Calculated properties

Task: estimate the GGA-PBE result for HfNbN2 [P4/mmm, no. 123].
Answer: mass per unit volume 11.04 g/cm^3, mean NN distance 2.238 angstrom, a 3.165 angstrom, length of lattice vector c 4.494 angstrom and avg. NN distance at the Nb site (6 neighbors) 2.241 angstrom

Task: estimate the MACE-MPA-0 (machine-learned potential) result for TiVC2 [P4/mmm].
Answer: frequency of the lowest Γ-point optical mode (negative values denote imaginary frequencies) 241.3 cm⁻¹

Task: estimate the r²SCAN result for K4HgAs2 [R-3m, no. 166].
Answer: frequency of the lowest Γ-point optical mode (negative values denote imaginary frequencies) 36.35 cm⁻¹

Task: estimate the GGA-PBEsol result for AlInN2 [P3m1, no. 156].
Answer: frequency of the lowest Γ-point optical mode (negative values denote imaginary frequencies) 142.6 cm⁻¹

Task: estimate the HSEsol result for CuSnF6 [P-1, no. 2].
Answer: net spin moment 0.12 Bohr magnetons per atom

Task: estimate the GGA-PBE result for Cr2F5 [C2/c, no. 15] (-1.5% [010] uniaxial strain).
Answer: largest local magnetic moment (spin contribution) 3.611 μ_B, E(ε) − E(0) 1.710 meV atom⁻¹ and applied uniaxial stress (σ > 0 for tension) -1.980 GPa
In the lab, unstrained Cr2F5 (C2/c) shows an ordered moment of 2.66 μB (for Cr, 2 K, neutron powder diffraction).

Q: What does WC give for an ultrathin sheet of AgGaSSe?
A: The calculated energy band gap is 0.00 eV.

Task: estimate the MACE-MPA-0 (machine-learned potential) result for BaSrTi2O6 [Fm-3m] (+1.5% biaxial strain in the (001) plane).
Answer: E(ε) − E(0) 5.553 meV atom⁻¹ and mean in-plane stress σ_∥ (positive = tensile) 4.535 GPa

Task: estimate the TPSS result for Ge5Si3 [P3m1] (at 1.5 GPa).
Answer: atomic volume 21.8 Å³/atom

Task: estimate the MACE-MPA-0 (machine-learned potential) result for CaPdF6 [R-3, no. 148].
Answer: atomic volume 16.3 Å³/atom
When it is measured, the volume is 14.18 Å³/atom (diffraction).

Q: What does PW91 give for gamma-Nb4N3 [I4/mmm, no. 139] (+2% (001) biaxial strain)?
A: The mean density of states in a window of roughly ±0.2 eV centred on E_F is 0.421 states/eV per atom.

Q: What does SCAN give for BiSbSe4 [P-6m2]?
A: The mean density of states in a window of roughly ±0.2 eV centred on E_F is 0.651 states/eV per atom.